Q: What does SCAN give for Li2InSb (P4/mmm)?
A: The E_f is -0.42 eV per atom.

Task: estimate the PBE+U result for Fe₂BaN₂O₈ (P1).
Answer: E_f -1.24 eV per atom

Task: estimate the r²SCAN result for wurtzite ZnS (P63mc) (started as wurtzite) (remark: doubtful: it includes the strain energy of another functional's geometry).
Answer: E_f -0.98 eV per atom
Experimentally, ZnS (phase not stated) has a formation enthalpy of -200.8 kJ/mol (298 K).

Task: estimate the GGA-PBEsol result for MnCr2O4 (F-43m).
Answer: E_f -1.82 eV per atom

Task: estimate the PBE+D3(BJ) result for PtTiSe₄ (C2/m).
Answer: E_f -0.65 eV per atom

Task: estimate the GGA-PBE result for Be3CdO4 (Pm) (remark: doubtful: it includes the strain energy of another functional's geometry).
Answer: E_f -2.07 eV per atom

Task: estimate the GGA-PBE result for a two-dimensional structure of Ga₂SeTe₂.
Answer: E_f -0.24 eV per atom

Q: What does PET-OMAD-S (machine-learned potential) give for Sn₂GaY₂Sb (Amm2)?
A: The E_f is -0.63 eV per atom.

Q: What does r²SCAN give for Nb₂TaHfC₄ (Cmmm)?
A: The E_f is -0.85 eV per atom.

Task: estimate the r²SCAN result for Mn₂Ca₃O₈ (R3̄m).
Answer: E_f -2.51 eV per atom

Q: What does PET-MAD-S 1.6 (machine-learned potential) give for GaIn₂Sb₃ (I4̄m2)?
A: The E_f is -0.22 eV per atom.

Q: What does GGA-PBEsol give for CdPdMn₂Sb₂ (R3m) (remark: not the ground state)?
A: The E_f is 0.17 eV per atom.

Q: What does PBE+U give for V₆LiO₁₅F (Amm2)?
A: The E_f is -2.23 eV per atom.

Task: estimate the GGA-PBE result for β-Si₃N₄ (started as P63/m) (remark: doubtful: it includes the strain energy of another functional's geometry).
Answer: E_f -1.09 eV per atom
As measured, Si3N4 (P63/m) has a formation enthalpy of -1.226 eV/atom (powder, 298.15 K, fluorine combustion calorimetry).

Q: What does GGA-PBE give for ordered Ta₀.₅Nb₀.₅Co₃ (P4/mmm) (remark: doubtful: it includes the strain energy of another functional's geometry)?
A: The E_f is -0.19 eV per atom.

Task: estimate the r2SCAN+rVV10 result for Ge2VSbS5 (P3m1) (remark: doubtful: it includes the strain energy of another functional's geometry).
Answer: E_f -0.48 eV per atom

Q: What does GGA-PBEsol give for Nb₂ZrPb₃O₉ (P4mm)?
A: The E_f is -2.19 eV per atom.

Task: estimate the r²SCAN result for TaNbSi2C4 (P3m1) (P3m1 order with 30% unlike pairs) (remark: doubtful: it includes the strain energy of another functional's geometry).
Answer: E_f -0.04 eV per atom

Task: estimate the PET-OMat-S (machine-learned potential) result for fluorite-type CuAl₂ (Fm3̄m).
Answer: E_f -0.19 eV per atom
Experiment gives CuAl2 (I4/mcm) a formation enthalpy of -9.75 kcal/mol (298 K).

Q: What does SCAN give for ordered PbS₀.₅Se₀.₅ (R3m) (remark: doubtful: it includes the strain energy of another functional's geometry)?
A: The E_f is -0.34 eV per atom.

Task: estimate the GGA-PBE result for ScGe₃B₃ (R3m) (remark: doubtful: it includes the strain energy of another functional's geometry).
Answer: E_f 0.47 eV per atom

Q: What does GGA-PBEsol give for SnCdNa₂O₄ (P6̄m2) (remark: doubtful: it includes the strain energy of another functional's geometry)?
A: The E_f is -1.40 eV per atom.

Q: What does LDA give for ordered Mg₀.₅Zn₀.₅Se (R3m) (remark: doubtful: it includes the strain energy of another functional's geometry)?
A: The E_f is -0.93 eV per atom.

Task: estimate the r²SCAN result for HfTa5C6 (P-3m1).
Answer: E_f -0.81 eV per atom

Task: estimate the GGA-PBE result for Ti₂ZrHfS₈ (Cmm2).
Answer: E_f -1.29 eV per atom

Q: What does vdW-DF-cx give for Sn₂LaKO₆ (I4̄2m) (remark: doubtful: it includes the strain energy of another functional's geometry)?
A: The E_f is -2.23 eV per atom.

Task: estimate the PBE+rVV10L result for Zr₂CaSrO₆ (P4/mmm) (remark: doubtful: it includes the strain energy of another functional's geometry).
Answer: E_f -3.28 eV per atom

Task: estimate the revPBE result for GaSc2In2N5 (R3m) (remark: doubtful: it includes the strain energy of another functional's geometry).
Answer: E_f -0.64 eV per atom

Q: What does r²SCAN give for LiLaOS (P4/nmm) (remark: doubtful: it includes the strain energy of another functional's geometry)?
A: The E_f is -2.74 eV per atom.

Q: What does PBE+D3 give for Sn3SiC4 (P-43m)?
A: The E_f is 0.66 eV per atom.

Q: What does vdW-DF2 give for GaIn₂ScO₆ (R3) (remark: doubtful: it includes the strain energy of another functional's geometry)?
A: The E_f is -2.33 eV per atom.

Q: What does LDA give for MoReS4 (P-3m1) (remark: doubtful: it includes the strain energy of another functional's geometry)?
A: The E_f is -0.78 eV per atom.